DFT results

We ran DFT (LDA) on TiSTe (space group P-3m1) (-4.5% biaxial strain in the (0001) plane) and found that its near-Fermi-level density of states (DOS, window half-width ≈ 0.2 eV) is 0.491 states/eV per atom, its strain energy per atom is 34.96 meV atom⁻¹ and its avg. in-plane stress (+ = tension) is -6.510 GPa.
We ran DFT-PBEsol on tetragonal MnFe2Al2In (space group I4/mmm) and found that its volume per atom is 13.2 Å³/atom.
We ran PET-OMat-S (machine-learned potential) on V3B4 (space group Immm) (-2% uniaxial strain along [100]) and found that its volume per atom is 8.5 Å³/atom. Experimentally, unstrained V3B4 (Immm) has a volume of 8.62 Å³/atom (295 K, diffraction).
When orthorhombic CoGe2 (space group Cmce) (+0.75% (001) biaxial strain) is calculated with DFT-r2SCAN, the frequency of the lowest Γ-point optical mode (negative values denote imaginary frequencies) is 115.2 1/cm.
We ran DFT-r2SCAN on α-PbO2 (space group Pbcn) (-1% [100] uniaxial strain) and found that its largest O–ligand distance in the first coordination shell is 2.230 Å and its mean strain normal to the load axis is 0.467 %.
We ran HISS on Mn2Fe4Al3In3 (space group I4/mmm) and found that its near-Fermi-level density of states (DOS, window half-width ≈ 0.4 eV) is 0.259 states/eV per atom, its spin polarization near the Fermi level is 1.22 % and its largest atomic spin magnetic moment is 4.415 μ_B.
When rhombohedral CdInGaSiO6 (space group R3) is calculated with DFT-HSE06, the formation enthalpy is -1.89 eV atom⁻¹.
When orthorhombic CdSi (space group Cmcm) is calculated with DFT-HSE06, the calculated E_gap is 0.00 eV.
When PNO (space group P32) is calculated with DFT-PBEsol, the frequency of the lowest Γ-point optical mode (negative values denote imaginary frequencies) is 154.7 1/cm, the average high-frequency dielectric constant is 3.499, the direction-averaged n(0) is 1.871 and the birefringence Δn (ne − no) is 0.035.
We ran DFT-r2SCAN on CdInGaSe2Te2 (space group C2) (at 2 GPa) and found that its volume per atom is 29.7 Å³/atom.
When tetragonal GeSi11 (space group P-4m2) is calculated with TASK, the conduction-band effective mass is 0.26 m_0.
When tetragonal TaCu5 (space group P4/mmm) is calculated with WC, the formation enthalpy is 0.06 eV atom⁻¹.
We ran AM05 on tetragonal ZrRuZn2 (space group P4/mmm) and found that its volume per atom is 15.4 Å³/atom.
When tetragonal BSi2As (space group I-42d) is calculated with vdW-DF2, the volume per atom is 17.5 Å³/atom.
When rhombohedral CuSnPTe (space group R3m) (in the unit cell of CuSnAsTe) is calculated with MS-PBEl, the near-Fermi-level density of states (DOS, window half-width ≈ 0.2 eV) is 0.256 states/eV per atom and the mean carrier speed at the Fermi energy is 3.986 10⁵ m/s.
We ran DFT-HSE06 on A15 Nb3Rh (-1% (111) biaxial strain) and found that its frequency of the lowest Γ-point optical mode (negative values denote imaginary frequencies) is 112.2 1/cm.
We ran mBEEF on chalcopyrite ZnSiN2 and found that its calculated E_gap is 3.79 eV.
We ran Vashishta (force field) on beta-SiC and found that its volume per atom is 10.3 Å³/atom. Experiment gives it a volume of 10.35 Å³/atom (diffraction).
When SrCaAuGa (space group R3m) is calculated with r2SCAN+rVV10, the formation enthalpy is -0.56 eV atom⁻¹.
We ran DFT-r2SCAN on Ba2AgCuTe2F2 (space group P-4m2) (at 3 GPa) and found that its frequency of the lowest Γ-point optical mode (negative values denote imaginary frequencies) is 15.60 1/cm, its average high-frequency dielectric constant is 6.037 and its direction-averaged n(0) is 2.457.
We ran PET-OMAD-S+D3(BJ) (machine-learned potential) on Rb2NaInI4 (space group P2/m) (-0.75% biaxial strain in the (100) plane) and found that its volume per atom is 39.2 Å³/atom.
When cubic PbSe2 (space group Pa-3) (-1.2% (111) biaxial strain) is calculated with DFT-r2SCAN, the calculated minimum vertical band gap is 0.745 eV.
When Sc2Co2MnRuGe4 (space group C222) is calculated with SCAN (remark: not the ground state), the net magnetic moment μ is 0.40 μ_B/atom.
We ran DFT-HSE06 on rhombohedral SrTe (space group R3m) and found that its calculated E_gap is 2.59 eV. In experiments on SrTe (Fm-3m), the smallest direct gap is 3.6 eV (optical spectroscopy).